| compound | space group | theory | result | experiment |
|---|---|---|---|---|
| monoclinic Pt3SnSb5 | P2/m, #10 | r2SCAN meta-GGA | Fermi-level DOS projected onto Pt 5d orbitals (per eV per Pt atom) 0.076; Fermi-level DOS projected onto Sn 5s orbitals (per eV per Sn atom) 0.020; Fermi-level DOS projected onto Sn 5p orbitals (per eV per Sn atom) 0.22; Fermi-level DOS projected onto Sb 5s orbitals (per eV per Sb atom) 0.024; Fermi-level DOS projected onto Sb 5p orbitals (per eV per Sb atom) 0.25 | - |
| trigonal GeSi | P-3m1, #164 | r2SCAN meta-GGA | modulus of rigidity 62.3 GPa; Young's modulus E 150 GPa; Poisson's ratio σ 0.20; density 3.91 g/cc; bulk modulus under hydrostatic loading 84.4 GPa; universal elastic anisotropy index 0.22 | - |
| tetragonal La2NbPt3Si4 | P-4m2, #115 | r2SCAN meta-GGA | lanthanum 5d occupation number per atom 2.2; lanthanum 5d band centre (filled states only, Fermi level at zero) -2.95 eV; lanthanum 4f occupation number per atom 0.2; lanthanum 4f band centre (filled states only, Fermi level at zero) -2.06 eV; niobium 4d occupation number per atom 4.3; niobium 4d band centre (filled states only, Fermi level at zero) -2.24 eV | - |
| austenite (Fe) | - | r2SCAN meta-GGA | g(E_F) 0.76 per eV per atom | - |
| orthorhombic PdAs | Pnma, #62 | r2SCAN meta-GGA | palladium 4d occupation number per atom 9.1; palladium 4d band centre (filled states only, Fermi level at zero) -3.73 eV; arsenic 4s occupation number per atom 1.7; arsenic 4s band centre (filled states only, Fermi level at zero) -11.34 eV; arsenic 4p occupation number per atom 3.4; arsenic 4p band centre (filled states only, Fermi level at zero) -4.00 eV | - |
| AgNi2Se3 | P-3m1 | r2SCAN meta-GGA | net magnetic moment μ 0.00 μB/atom | - |
| cubic AuAsF6 | F-43m, #216 | r2SCAN meta-GGA | calculated electronic band gap 1.54 eV | - |
| triclinic C11H7ClO3 | P-1, #2 | r²SCAN+rVV10 | V/N 10.0 A^3/atom | volume 10.48 Å³/atom (100 K, diffraction) |
| V3B2 | P4/mbm | r2SCAN meta-GGA | interband part of Im ε(ω) at a photon energy of 3 eV 22; interband part of Im ε(ω) at a photon energy of 5 eV 12 | - |
| C36 TaZn2 | - | r2SCAN meta-GGA | C11 307 GPa; C12 95.1 GPa; C13 102 GPa; C33 311 GPa; C44 104 GPa | - |
| orthorhombic K2BiF5 | Pnma, #62 | r2SCAN meta-GGA | electron effective mass m_n* (density of states) 1.2 m_0; conduction band effective density of states N_c at 300 K 3.4e+19 cm⁻³; energy of the next conduction band above the lowest one 0.61 eV; hole eff. mass 7.5 m_0; hole DOS mass m_dh 7.4 m_0; effective DOS N_v (T = 300 K) 5.1e+20 cm⁻³ | - |
| tetragonal ZrMn4P2 | P42/mnm, #136 | r2SCAN meta-GGA | interband part of Im ε(ω) at a photon energy of 0.5 eV 65; interband part of Im ε(ω) at a photon energy of 0.75 eV 43; interband part of Im ε(ω) at a photon energy of 1 eV 37; interband part of Im ε(ω) at a photon energy of 1.25 eV 29; interband part of Im ε(ω) at a photon energy of 1.5 eV 26; interband part of Im ε(ω) at a photon energy of 2 eV 23 | - |